Formula	Space group	Case	Method	Result	measured
CoH	Fm-3m	-	vdW-DF-cx	DOS within ~0.4 eV of EF 0.709 states/eV per atom; spin polarization near the Fermi level -54.79 %; largest local magnetic moment (spin contribution) 1.106 Bohr magnetons	ordered moment = 1.3 μB (powder, for Co)
PtAsCu6	Fm-3m	-	GGA-PBE	DOS within ~0.4 eV of EF 0.341 states/eV per atom	-
TaW	Cmmm	substitutional Zr impurity at the Ta site, 1/16 substitution	GGA-PBEsol	DOS within ~0.4 eV of EF 0.770 states/eV per atom	-
AlB2-type MgB2	P6/mmm	neutral O interstitial, 24-atom cell	r2SCAN+rVV10	DOS within ~0.4 eV of EF 0.170 states/eV per atom	-
Re2MoO9	Cmmm	substitutional Br impurity at the O site (site 3 of 4), 1/18 substitution	vdW-DF-cx	DOS within ~0.4 eV of EF 0.385 states/eV per atom	-
Li2ZrRh4Bi	R-3m	substitutional Ag impurity at the Rh site (14-fold site), doped with 25% silver	LAK	DOS within ~0.4 eV of EF 0.421 states/eV per atom	-
Li3YBi2	P-3m1	-	GGA-PBE	DOS within ~0.4 eV of EF 0.086 states/eV per atom	-
Ta2Nb2CN3	P3m1	neutral N monovacancy (site 1 of 3), cell size N_atoms = 32	GGA-PBEsol	DOS within ~0.4 eV of EF 0.364 states/eV per atom	-
ThSc3As4	Pm-3m	La substituting for Th, 1 in 4	rev-vdW-DF2	DOS within ~0.4 eV of EF 0.276 states/eV per atom	-
MnPd2Li	Fm-3m	neutral Li monovacancy, cell size N_atoms = 32	WC	DOS within ~0.4 eV of EF 0.339 states/eV per atom; spin polarization near the Fermi level -5.10 %; largest local magnetic moment (spin contribution) 3.817 Bohr magnetons	-
TaNb3S4Se4	P3m1	neutral S interstitial, 36-atom cell	r2SCAN+D3(BJ)-ATM	DOS within ~0.4 eV of EF 0.571 states/eV per atom	-
HfZrCN	R3m	substitutional O impurity at the C site, 1/7 substitution	GGA-PBE	DOS within ~0.4 eV of EF 0.246 states/eV per atom	-
Al4Ni3Ag	R-3m	-	GGA-PBE	DOS within ~0.4 eV of EF 0.441 states/eV per atom; Voigt–Reuss–Hill shear modulus 60.59 GPa; Hill Young's modulus EH 157.3 GPa; c11 200.4 GPa; c12 90.93 GPa; c13 76.25 GPa	-
Ti2GeSi3	C2	neutral Ti vacancy (next to 3 Ge and 7 Si), 36-atom cell	GGA-PBE	DOS within ~0.4 eV of EF 0.417 states/eV per atom	-
Ga5AlN4P2	P3m1	neutral Al-on-P antisite (next to 4 Ga), 36-atom cell	GGA-PBE	DOS within ~0.4 eV of EF 0.104 states/eV per atom	-
W2MoSi6	C2/m	-	GGA-PBEsol	DOS within ~0.4 eV of EF 0.126 states/eV per atom	-